[r2SCAN0] hexagonal Nd3Ga3Ge2O10S3 (P-62c): average volume per atom = 15.2 A^3/atom
[AM05] orthorhombic CaPtO3 (Cmcm): bulk modulus = 159 GPa
[LAK] monoclinic K2FeGe3Se8 (P2_1): formation energy = -0.65 eV atom⁻¹
[r2SCAN0] B20 cobalt monosilicide (P2_13): lattice parameter a = 4.423 Å; vs experiment: a = 4.447 Å (FeSi type (B20), X-ray diffraction)
[r2SCAN0] copper: lattice parameter a = 3.596 Å; vs experiment: a = 3.61 Å (cubic)
[LAK] cubic antimony trioxide: formation energy = -1.45 eV atom⁻¹; vs experiment: formation enthalpy = -715.9 kJ/mol (298 K, Kubaschewski thermochemical tables)
[BLYP] tetragonal silver gallium telluride (I-42d): lattice parameter a = 6.567 Å, lattice parameter c = 12.639 Å; vs experiment: a = 6.301, c = 11.96 Å (chalcopyrite, 298 K)
[MACE-MPA-0 (a learned potential that was trained on PBE), at its own relaxed structure and not DFT's] β-FeB (Pnma): formation energy = -0.39 eV atom⁻¹; vs experiment: formation enthalpy = -71.13 kJ/mol, or -0.3686 eV/atom (298 K)
[vdW-DF3-opt2] C15 ZrMo2 (Fd-3m): elastic stiffness c33 = 264 GPa, elastic stiffness c44 = 64.3 GPa, elastic stiffness c66 = 64.3 GPa
[r2SCAN, corrected for spin-orbit coupling] chalcopyrite lithium indium telluride: computed minimum vertical gap between the valence and conduction bands = 1.66 eV; vs experiment: band gap = 1.5 eV (tetragonal, direct)
[r2SCAN0] hexagonal Co2Al5 (P6_3/mmc): magnetization M = 0.03 Bohr magnetons per atom
[MS2] orthorhombic silver niobate (Pbcm): lattice parameter a = 5.561 Å, length of lattice vector b = 5.630 Å, lattice parameter c = 15.541 Å; vs experiment: a = 5.547, b = 5.604, c = 15.642 Å (polycrystal, 295 K, on the paper's own axes)
[r2SCAN] hexagonal titanium diboride: lattice parameter a = 3.028 Å, lattice parameter c = 3.228 Å; vs experiment: a = 3.03, c = 3.21 Å (AlB2 type)
[vdW-DF3-opt2] spinel zinc thiochromite (Fd-3m) (remark: without LO-TO splitting): highest optical phonon frequency at Γ = 383 cm-1
[RPBE] L12 scandium trialuminide (Pm-3m): bulk modulus = 83 GPa; vs experiment: bulk modulus = 91.5 GPa (L12 ordered cubic, 298 K)
[LC-ωPBE] rock-salt RbI (Fm-3m), on the r2SCAN+rVV10 structure: computed band gap = 9.77 eV; vs experiment: band gap = 6.1 eV (rocksalt)